compound; symmetry; case; functional; remark; result; experiment
orthorhombic Sr₃Pb₂O₇; Cmcm, #63; -; DFT-HSE06; -; calculated VBM–CBM gap 1.8 eV; -
rhombohedral Li₃AgF₆; R3, #146; -; SevenNet-0 (machine-learned potential); -; heat of formation -2.1 eV/atom; -
tetragonal Nb₂Mo₅; I4/mmm, #139; -; r2SCAN+SOC; -; average volume per atom 16 Å³/atom; -
orthorhombic C₄H₁₀N₂O₄; Pccn, #56; -; r2SCAN+D3(BJ); -; CBM effective mass 2.99 mₑ; -
rhombohedral Sn₇C₂Si₅; R3m, #160; -; PET-OMAD-S (machine-learned potential); without LO-TO splitting; ω_max(Γ) 703 1/cm; -
monoclinic Ba₂BiSbO₆; C2/m, #12; -; DFT-PBEsol; without LO-TO splitting; ω_max(Γ) 663 1/cm; -
tetragonal Ba₂GaAgO₄; P4/mmm, #123; -; DFT-HSE06; -; "ρ 6.506 g/cc; average distance from each atom to its closest neighbor 2.182 Å; unit-cell edge length a 3.948 Å; c lattice constant 8.453 Å; avg. NN distance at the Ga site (6 neighbors) 2.046 Å"; -
rhombohedral CuGaSi₂O₆; R3, #146; -1% biaxial strain in the (0001) plane; SevenNet-l3i5 (machine-learned potential); -; "E_strain 2.715 meV per atom; direction-averaged in-plane stress σip (positive for tension) -4.828 GPa"; -
orthorhombic CI₃F; Pnma, #62; at 6 GPa; mBEEF; -; calculated smallest valence-to-conduction band gap at the same k-point 2.063 eV; -
orthorhombic CoMoIrRh; Pmmm, #47; -; DFT-PBEsol; -; calculated VBM–CBM gap 0.0 eV; -
monoclinic In₃AlSb₄; C2/m, #12; C2/m order with 46% unlike pairs; DFT-PBEsol; -; "ρ 6.754 g/cc; average distance from each atom to its closest neighbor 2.932 Å; unit-cell edge length a 14.72 Å; cell length b 8.440 Å; c lattice constant 7.218 Å; cell angle beta (conventional cell) 109.7 deg"; -
cubic Mn₃As; Pm3̄n, #223; -; DFT-r2SCAN; doubtful; average volume per atom 15 Å³/atom; -
orthorhombic MgZnSe₂; Aem2, #39; -; PBEsol+D3(BJ); -; calculated VBM–CBM gap 1.7 eV; -
Zn2Ge3O8; C2/m; -; DFT (LDA); doubtful; directional harmonic mean hole mass ⟨1/mh*⟩⁻¹ 1.603 mₑ; -
cubic SrCaY₄O₈; F4̄3m, #216; -; DFT (LDA); -; directional harmonic mean hole mass ⟨1/mh*⟩⁻¹ 1.505 mₑ; -
nevskite (BiSe); P3̄m1, #164; +3% shear strain between [11-20] and [0001]; vdW-DF3-opt2; -; calculated VBM–CBM gap 0.0 eV; -
alpha-GeSe; -; +0.75% uniaxial strain along [010]; r2SCAN+rVV10; -; calculated VBM–CBM gap 1.1 eV; unstrained GeSe (Pnma): band gap 1.0 eV (single crystal, optical absorption)
orthorhombic Sc₆AlGaO₂; Fmmm, #69; -; r2SCAN+SOC; -; near-Fermi-level density of states (DOS, window half-width ≈ 0.2 eV) 0.527 states/eV per atom; -
Zr4HfCrN6; C2/m; -; vdW-DF-C09; -; "near-Fermi-level density of states (DOS, window half-width ≈ 0.4 eV) 0.332 states/eV per atom; spin polarization near the Fermi level -11.48 %; largest atomic spin magnetic moment 1.337 μ_B"; -
orthorhombic TaCrIrNi; Pmmm, #47; -; DFT-PBEsol; -; "near-Fermi-level density of states (DOS, window half-width ≈ 0.2 eV) 0.833 states/eV per atom; mean magnitude of the group velocity on the Fermi surface 3.698 10⁵ m/s; spin polarization near the Fermi level 4.60 %; largest atomic spin magnetic moment 0.147 μ_B; G_VRH 134.3 GPa; VRH-averaged elastic modulus E 347.0 GPa"; -
monoclinic Sn₄Ge₄SeSTe₆; Pm, #6; -2% biaxial strain in the (001) plane; PET-OMAD-S (machine-learned potential); -; "E_strain 3.807 meV per atom; direction-averaged in-plane stress σip (positive for tension) -1.156 GPa"; -
trigonal Sn₆Se₅Te; P3̄m1, #164; -; PET-OMAD-S (machine-learned potential); -; average volume per atom 27 Å³/atom; -
orthorhombic TiMo₅NiPt; Pmm2, #25; -; DFT-HSE06; -; calculated VBM–CBM gap 0.0 eV; -
tetragonal Cd₃Zn₂S₅; I4̄m2, #119; -; MACE-MPA-0 (machine-learned potential); -; heat of formation -0.7 eV/atom; -
CrB-type VB; Cmcm; -4.5% uniaxial strain along [010], other dimensions held; DFT-r2SCAN; -; "near-Fermi-level density of states (DOS, window half-width ≈ 0.2 eV) 0.267 states/eV per atom; mean magnitude of the group velocity on the Fermi surface 3.915 10⁵ m/s; E_strain 43.56 meV per atom; tension-positive uniaxial stress -36.23 GPa"; -
rhombohedral MgCdZn₂S₄; R3m, #160; +0.75% biaxial strain in the (0001) plane; DFT (LDA); -; directional harmonic mean hole mass ⟨1/mh*⟩⁻¹ 0.489 mₑ; -
rhombohedral GaAl₄P₂As₃; R3m, #160; -; revPBE0; -; calculated VBM–CBM gap 2.7 eV; -
rhombohedral Hf₅Si₂N₃; R3̄m, #166; on the lattice of Hf5Al2N3; DFT-r2SCAN; -; near-Fermi-level density of states (DOS, window half-width ≈ 0.2 eV) 0.302 states/eV per atom; -
monoclinic YLiGa; C2/m, #12; -; HSE12s+SOC; -; near-Fermi-level density of states (DOS, window half-width ≈ 0.2 eV) 0.433 states/eV per atom; -
Eu2MgZnAl6; C222; +3% biaxial strain in the (100) plane; DFT-HSE06; -; magnetization M 1.4 Bohr magnetons per atom; -
orthorhombic FeAg₃F₇; Cmmm, #65; +5.4% shear strain between [100] and [001]; DFT-HSE06; -; largest atomic spin magnetic moment 4.353 μ_B; -
tetragonal BaAl₂SnO₆; P4/mmm, #123; on the lattice of BaTi2SnO6; DFT-r2SCAN; -; "optical reflectance for 589 nm light 11.76 %; refractive index at a wavelength of 589 nm 1.546; k at 589 nm 0.725; refractive index at a wavelength of 193 nm 2.364; k at 193 nm 0.862"; -